First-principles data

According to DFT-PBEsol, N substituting for O (N_O) (3-fold site) in high-temperature clinoenstatite (MgSiO3) (8.33% N) has a lattice constant a of 10.16 Å, a lattice constant b of 8.808 Å, a lattice constant c of 5.313 Å, a mean distance from the doped site to its nearest neighbour of 1.689 Å and a change in volume per atom of 1.358 %.
Measurements on RuSb2 (Pnnm) find a = 5.951, b = 6.674, c = 3.179 Å (X-ray diffraction, on the paper's own axes). According to DFT-PBE, marcasite-type RuSb2 has a lattice constant a of 6.018 Å, a lattice constant b of 6.744 Å and a lattice constant c of 3.223 Å.
According to DFT-PBEsol, GaAlPSb (space group P3m1) has a lattice constant a of 4.087 Å and a lattice constant c of 6.778 Å.
According to DFT-PBE, ordered Hf0.25Zr0.75O2 (space group #71) has a lattice constant a of 6.516 Å, a lattice constant b of 6.920 Å and a lattice constant c of 6.926 Å.
When Rh6B2Sn5 (P-62m) is measured, a = 6.548, c = 5.573 Å. At the DFT-PBEsol level, Rh6B2Sn5 (space group #189) shows a lattice constant a of 6.580 Å and a lattice constant c of 5.548 Å.
At the DFT-PBE level, Ge substituting for Ga (Ge_Ga) (site 3 of 5) in AlGa5P3Sb3 (space group #156) (5% Ge) shows a lattice constant a of 4.139 Å, a lattice constant c of 20.43 Å, a mean distance from the doped site to its 4 nearest neighbours of 2.594 Å and a change in volume per atom of 0.397 %.
According to DFT (r2SCAN), S substituting for C (S_C) (next to 6 Zr) in NbZr3C4 (space group #166) (1 in 16) has a lattice constant a of 3.314 Å, a lattice constant c of 32.45 Å, a mean distance from the doped site to its 6 nearest neighbours of 2.494 Å and a change in volume per atom of 2.258 %.
At the DFT-PBEsol level, a sheet of In6Se5S shows a lattice constant a of 6.856 Å, a lattice constant b of 11.88 Å, a mean distance to the nearest neighbour of 2.597 Å, a height between the outermost atoms of 5.371 Å and a mean distance from S to its 3 nearest neighbours of 2.526 Å.